Computed values

* CsCuS6 (P-1, #2): DFT-HSE06 ΔHf -0.38 eV per atom
* Cs2AgSbCl6 double perovskite: DFT (LDA) ΔHf -1.48 eV per atom
* Na5Al3F14 (P4/mnc, #128): revPBE ΔHf -3.12 eV per atom; vs experimental value: formation enthalpy -3.5716 eV/atom (chiolite, single crystal, 298.15 K, solid-electrolyte emf)
* Ru2Ge3 (P-4c2, #116): revPBE+D3 ΔHf -0.42 eV per atom
* CuAl2O4 spinel: DFT-PBEsol ΔHf -2.31 eV per atom; vs experimental value: formation enthalpy -1823 kJ/mol (298 K)
* smithsonite (ZnCO3) (R-3c, #167): DFT-PBE ΔHf -1.40 eV per atom; vs experimental value: formation enthalpy -812.78 kJ/mol (298.15 K)
* NaNO2 (Imm2): DFT (LDA) ΔHf -1.15 eV per atom; vs experimental value: formation enthalpy -88 kcal/mol, or -0.954 eV/atom (298 K)
* Pb2O3 (P2_1/c, #14): LAK ΔHf -1.13 eV per atom; vs experimental value: formation enthalpy -491.7 kJ/mol (298 K)
* Pb2V2O5(SeO3)2 (P-1, #2): B3LYP ΔHf -1.67 eV per atom
* CdI2-type ZrSe2: DFT-PBEsol ΔHf -1.35 eV per atom
* GdAs (Fm-3m): vdW-DF-cx ΔHf -1.59 eV per atom; vs experimental value: formation enthalpy -74.4 kcal/mol (NaCl structure)
* defect chalcopyrite HgIn2Se4: BEEF-vdW ΔHf -0.42 eV per atom
* Sm2Mn3Sb4S12 (C2/m, #12): DFT-r2SCAN ΔHf -1.03 eV per atom
* half-Heusler LiZnP: SCAN ΔHf -0.63 eV per atom
* B2 YIr (Pm-3m, #221): DFT-PBEsol ΔHf -0.75 eV per atom; vs experimental value: formation enthalpy -132 kJ/mol (powder, direct synthesis calorimetry at 1473 K)
* Tl2Hg3Te4 (C2/c): r2SCAN+D4 ΔHf -0.26 eV per atom
* baryte (BaSO4): DFT-HSE06 ΔHf -2.35 eV per atom; vs experimental value: formation enthalpy -1473.2 kJ/mol (298 K)
* rhombohedral NiS: DFT-PBE ΔHf -0.36 eV per atom; vs experimental value: formation enthalpy -82 kJ/mol (millerite, 298.15 K)
* PbFeO(BO3) (Pnma, #62): PBE+U ΔHf -1.99 eV per atom
* iron pyrite (FeS2): r2SCAN+D3 ΔHf -0.57 eV per atom; vs experimental value: formation enthalpy -171.5 kJ/mol (pyrite, 298 K)
* ferroelectric LiTaO3: DFT-HSE06 ΔHf -2.80 eV per atom; vs experimental value: formation enthalpy -1416 kJ/mol (rhombohedral, powder, 298 K, oxide melt solution calorimetry with thermochemical cycle)
* Nd10OSe14 (I4_1/acd, #142): revTPSS ΔHf -2.12 eV per atom
* hexagonal NbB2: RPBE ΔHf -0.71 eV per atom; vs experimental value: formation enthalpy -60 kcal/mol (298 K)
* CsCl-type TmAu: MACE-MPA-0 (a learned potential that was trained on PBE), at its own relaxed structure and not DFT's ΔHf -0.90 eV per atom